stannous iodide (C2/m, monoclinic), ultrathin sheet, layer count 1
functional: LDA
IP: 6.1 eV
measured: SnI2 (C2/m): ionisation energy = 5.64 eV (film, UPS)

BaMnPtO6 (P312), (11-20) surface, 10.2 Å film
functional: TASK
IP: 5.8 eV